{"compound": "CuClI", "space_group": "P-1", "system": "+1.5% uniaxial strain along [100], other dimensions held", "method": "r²SCAN+D3(BJ)", "average distance from each atom to its closest neighbor [Å]": 2.375, "minimum first-shell coordination distance d_min of Cl [Å]": 2.284, "longest Cl–X distance (X = first-shell neighbor) [Å]": 2.308}
{"compound": "CaFeBi2O6", "space_group": "R3", "method": "PBEsol+SOC", "maximum spin magnetic moment on a single atom [μ_B]": 1.624, "largest orbital moment magnitude on any atom [μ_B]": 0.006}
{"compound": "CTe2", "space_group": "P4_2/mnm", "system": "at 2 GPa", "method": "HISS", "theoretical min. direct gap [eV]": 1.057}
{"compound": "C7H9NO2S", "space_group": "P1", "system": "at 2 GPa", "method": "r²SCAN+D3(BJ)", "remark": "without LO-TO splitting", "highest Γ-point phonon frequency [cm⁻¹]": 3525}
{"compound": "W2Pb2S5Se3", "space_group": "P3m1", "system": "at 1.5 GPa", "method": "rev-vdW-DF2", "remark": "doubtful: this method may have relaxed the cell to another structure than the given one", "volume [Å^3/atom]": 20.9}
{"compound": "NiO2", "space_group": "I41/amd", "method": "rVV10+SOC", "DOS near EF (about ±0.2 eV) [states/eV per atom]": 0.692}
{"compound": "ordered Zn0.25Cd0.75S", "space_group": "Pm", "method": "r²SCAN", "hole eff. mass (directional harmonic avg.) [m0]": 0.463, "median ħω of optical transitions [eV]": 6.340}
{"compound": "Mn2FeNi3", "space_group": "P4/mmm", "method": "GGA-PBEsol", "C44 [GPa]": 165.6, "ν_VRH": 0.267, "polycrystalline longitudinal sound velocity [km s⁻¹]": 6.481, "aggregate shear-wave velocity VS [km s⁻¹]": 3.652, "elastic-constant Debye temperature TD [K]": 551.3}
{"compound": "Ba3GeBr2", "space_group": "Immm", "method": "PET-OMat-S (machine-learned potential)", "Voigt–Reuss–Hill shear modulus [GPa]": 10.52, "Hill-averaged Young's modulus [GPa]": 26.55, "ν_VRH": 0.262, "polycrystalline longitudinal sound velocity [km s⁻¹]": 2.727, "aggregate shear-wave velocity VS [km s⁻¹]": 1.550, "elastic-constant Debye temperature TD [K]": 149.1}
{"compound": "Mg2GaO4", "space_group": "I4/mmm", "method": "r²SCAN", "crystallographic density Dx [g/cm^3]": 4.026, "average distance from each atom to its closest neighbor [Å]": 1.894, "cell length a [Å]": 3.779, "c-axis length [Å]": 10.53, "avg. NN distance at the Ga site (6 neighbors) [Å]": 1.908}
{"compound": "Au3Mg", "space_group": "I4/mmm", "system": "+2% uniaxial strain along [001]", "method": "GGA-PBEsol", "volume [Å^3/atom]": 17.2, "experiment": "unstrained Au3Mg (Cmcm): volume = 16.92 Å³/atom (diffraction)"}
{"compound": "PtTa2Te6", "space_group": "C2/m", "method": "r²SCAN", "DOS near EF (about ±0.2 eV) [states/eV per atom]": 0.481}
{"compound": "ordered CaI1.5Br0.5", "space_group": "P-3m1", "method": "r²SCAN", "volume [Å^3/atom]": 36.0}
{"compound": "Hg3PbTe4", "space_group": "Pm-3m", "method": "r²SCAN", "DOS near EF (about ±0.2 eV) [states/eV per atom]": 0.506}
{"compound": "MnFeGe", "space_group": "Pmmn", "system": "+2.4% biaxial strain in the (001) plane", "method": "PBEsol+DMFT", "theoretical Eg [eV]": 0.00}
{"compound": "CaLaNi2Pb2", "space_group": "P-3m1", "method": "GGA-PBEsol", "C33 [GPa]": 62.83, "C44 [GPa]": 40.15, "ν_VRH": 0.309, "polycrystalline longitudinal sound velocity [km s⁻¹]": 3.447, "aggregate shear-wave velocity VS [km s⁻¹]": 1.813, "elastic-constant Debye temperature TD [K]": 215.0}
{"compound": "V2PdAu", "space_group": "P4/mmm", "method": "HSE", "K0 [GPa]": 210}
{"compound": "Ag3InP2O8", "space_group": "C2/m", "system": "+1.5% biaxial strain in the (001) plane", "method": "MACE-MPA-0 (machine-learned potential)", "total energy per atom referenced to zero strain [meV atom⁻¹]": 1.856, "mean in-plane normal stress in the tension-positive convention [GPa]": 1.463}
{"compound": "SrCaF4", "space_group": "Cmcm", "method": "GGA-PBEsol", "heat of formation [eV/atom]": -3.81}
{"compound": "beta-acetonitrile (C2H3N)", "space_group": "Cmc21", "system": "at 6 GPa", "method": "HSE06+D3", "longest N–X distance (X = first-shell neighbor) [Å]": 1.153, "volume strain εV [%]": -23.87}
{"compound": "Mg2HgZnS4", "space_group": "Cm", "system": "-3% biaxial strain in the (010) plane", "method": "PET-OMat-S (machine-learned potential)", "volume [Å^3/atom]": 22.5}
{"compound": "ordered MgS0.125Se0.875", "space_group": "P3m1", "system": "-1.5% biaxial strain in the (0001) plane", "method": "HSE", "electron effective mass m* [m0]": 0.22}
{"compound": "Ca8Co", "space_group": "Fm-3m", "method": "HISS", "Voigt–Reuss–Hill shear modulus [GPa]": 8.46, "Hill-averaged Young's modulus [GPa]": 21.87, "C11 [GPa]": 23.15, "C12 [GPa]": 14.82, "C44 [GPa]": 13.54, "ν_VRH": 0.293}
{"compound": "cubic ZrPt3", "method": "GGA-PBEsol", "crystallographic density Dx [g/cm^3]": 17.59, "average distance from each atom to its closest neighbor [Å]": 2.826, "cell length a [Å]": 3.997, "avg. NN distance at the Pt site (12 neighbors) [Å]": 2.826, "experiment": "a = 3.99 Å (diffraction)"}
{"compound": "CeFeGa2", "space_group": "Cmcm", "method": "r²SCAN", "DOS near EF (about ±0.2 eV) [states/eV per atom]": 1.050}
{"compound": "ordered In0.75Ga0.25Se0.75S0.25", "space_group": "Cm", "system": "+1% biaxial strain in the (100) plane", "method": "DFT-LDA", "electron effective mass m* [m0]": 0.09}
{"compound": "C6H5FN2", "space_group": "P-1", "system": "at 6 GPa", "method": "HSE06+D3(BJ)", "theoretical Eg [eV]": 4.16}
{"compound": "OsTeSe", "space_group": "P2/m", "method": "r²SCAN", "heat of formation [eV/atom]": -0.14}
{"compound": "Ba2CrNbO6", "space_group": "Fm-3m", "system": "-0.8% uniaxial strain along [111]", "method": "GGA-PBEsol", "remark": "not the ground state; doubtful", "hole eff. mass (directional harmonic avg.) [m0]": 2.760}
{"compound": "Ag3NbS2Se2", "space_group": "Cmm2", "method": "r²SCAN", "aggregate shear-wave velocity VS [km s⁻¹]": 1.548, "elastic-constant Debye temperature TD [K]": 168.3}
{"compound": "Ti3Ru4Sb", "space_group": "R-3m", "method": "r²SCAN", "heat of formation [eV/atom]": -0.69}
{"compound": "ordered Mg0.75Cd0.25S", "space_group": "P-43m", "method": "HSE", "lowest photon energy hν with α ≥ 10 μm⁻¹ [eV]": 4.756, "reflectance at 589 nm [%]": 12.66, "refractive index at 589 nm": 2.104, "k (589 nm)": 0.000, "refractive index at 193 nm": 2.615, "k (193 nm)": 0.856}